Calculated properties

| compound | space group | observed | functional | V/N [Å^3/atom] |
|---|---|---|---|---|
| Pb₂CGe | R3m | - | DFT-PBEsol | 26 |
| CaZnCu₄ | Cmmm | - | DFT (r2SCAN) | 15 |
| InAl₂As₃ | I4̄m2 | - | AM05 | 25 |
| AlGaN₂ | Pmn2₁ | - | DFT-PBE | 11 |
| zinc-blende ZnO | - | ZnO (P63mc): volume = 11.90 Å³/atom (298 K, diffraction) | PBEsol+U | 12 |
| Hg₂ZnTe₃ | C2 | - | PET-OMAD-S (machine-learned potential) | 28 |
| TaB₂ (tantalum diboride) | Cmmm | TaB2 (P6/mmm): volume = 8.93 Å³/atom (diffraction) | rSCAN | 9 |
| HfZrGe2O8 | I-4 | - | DFT (r2SCAN) | 10 |
| TaNbTiVO8 | Cm | - | SevenNet-l3i5 (machine-learned potential) | 14 |
| Cd₃SeTe₂ | Cm | - | Stillinger-Weber (force field) | 32 |
| HfZrSn2O8 | Pmm2 | - | DFT (r2SCAN) | 20 |
| GaB₂N₂As | Cm | - | PET-MAD-S 1.6+D3(BJ) (machine-learned potential) | 10 |
| Li₂SiO₃ (lithium metasilicate) | Cmc2₁ | volume = 9.84 Å³/atom (diffraction) | MACE-MPA-0 (machine-learned potential) | 10 |
| Pb₄SiGe | P4/mmm | - | SevenNet-l3i5 (machine-learned potential) | 30 |
| Hf₂SnS₆ | P1̄ | - | vdW-DF-cx | 22 |
| GeF₂ (germanium difluoride) | P4₁2₁2 | GeF2 (P212121): volume = 16.73 Å³/atom (diffraction) | DFT-PBEsol | 16 |